According to hybrid DFT (HSE06), RuW₇Si₁₆O₄₈ (#5) has a volume of 11 A^3/atom.
At the hybrid DFT (HSE06) level, Sr₂MnTeO₆ (#14) shows a volume of 13 A^3/atom.
According to r2SCAN+rVV10, PrPtBi (F-43m) has a volume of 27 A^3/atom.
According to DFT (r2SCAN), Ca4AgIn12 (Im-3m) has a volume of 26 A^3/atom.
According to DFT (r2SCAN), Sr₂CuAl₇ (#99) has a volume of 21 A^3/atom.
According to r2SCAN+rVV10, Ba₁₀Bi₄O₃ (#139) has a volume of 34 A^3/atom.
At the DFT (r2SCAN) level, CaAg2Bi2 (P4/nmm) shows a volume of 28 A^3/atom.
According to DFT (r2SCAN), Zn₂Ge₂As₃P (#5) has a volume of 22 A^3/atom.
According to r2SCAN+D4, telluronevskite (Bi₃TeSe₂) has a volume of 32 A^3/atom.
At the DFT (r2SCAN) level, HfPd₄Au₄ (#139) shows a volume of 16 A^3/atom.
According to r2SCAN+rVV10, Tl3VSe2S2 (Fmm2) has a volume of 28 A^3/atom.
At the r2SCAN+rVV10 level, LuIn₇Se₂₀ (#8) shows a volume of 28 A^3/atom.
According to DFT (r2SCAN), Zr₄CN₃ (#166) has a volume of 12 A^3/atom.
According to DFT (r2SCAN), Ho3Pd8Bi4 (Fm-3m) has a volume of 20 A^3/atom.
According to r2SCAN+rVV10, BaCa(O2)2 (C2/m) has a volume of 15 A^3/atom.
According to DFT (r2SCAN), In₇OsAs₈S₃₂ (#5) has a volume of 26 A^3/atom.
According to DFT (r2SCAN), BaSnF₆ (#148) has a volume of 15 A^3/atom.
According to r2SCAN+rVV10, Ag2PbSe2S (Cmc21) has a volume of 27 A^3/atom.
At the r2SCAN+rVV10 level, BaErAuSe₃ (#63) shows a volume of 26 A^3/atom.
According to DFT (r2SCAN), AcIr₂Ga₄ (#62) has a volume of 19 A^3/atom.
At the DFT (r2SCAN) level, MnPt₅ (#65) shows a volume of 15 A^3/atom.
According to r2SCAN+rVV10, MgZrO₃ (#148) has a volume of 11 A^3/atom.
According to r2SCAN+rVV10, BaB₂S₄ (#9) has a volume of 21 A^3/atom. In the lab, it shows a volume of 20.99 Å³/atom (diffraction).
At the DFT (r2SCAN) level, EuYIn (#194) shows a volume of 30 A^3/atom.